SmSI (R-3m): calculated and measured properties

Lattice constant c. Calculations give 32.1 Å with rev-vdW-DF2. In the lab it is 32.63 Å (diffraction) and 32.69 Å (diffraction).

Volume. Calculations give 32.17 Å³/atom with vdW-DF-cx, 32.53 Å³/atom with rev-vdW-DF2, 32.06 Å³/atom with PET-OMat-S+D3(BJ) (machine-learned potential), 36.22 Å³/atom with DFT (PBE), 32.46 Å³/atom with optB86b-vdW and 32.64 Å³/atom with r2SCAN+rVV10. Experiment gives 32.46 Å³/atom (diffraction).

Lattice constant a. Calculations give 4.58 Å with rev-vdW-DF2. Measurements give 4.547 Å.

Density. Calculations give 4.72 g/cm³ with DFT (PBE), 5.27 g/cm³ with optB86b-vdW, 5.32 g/cm³ with vdW-DF-cx, 5.25 g/cm³ with r2SCAN+rVV10 and 5.26 g/cm³ with rev-vdW-DF2. In the lab it is 5.25 g/cm³ (rhombohedral, direct density measurement), 5.28 g/cm³ (rhombohedral, X-ray density) and 5.27 g/cm³ (rhombohedral, X-ray density).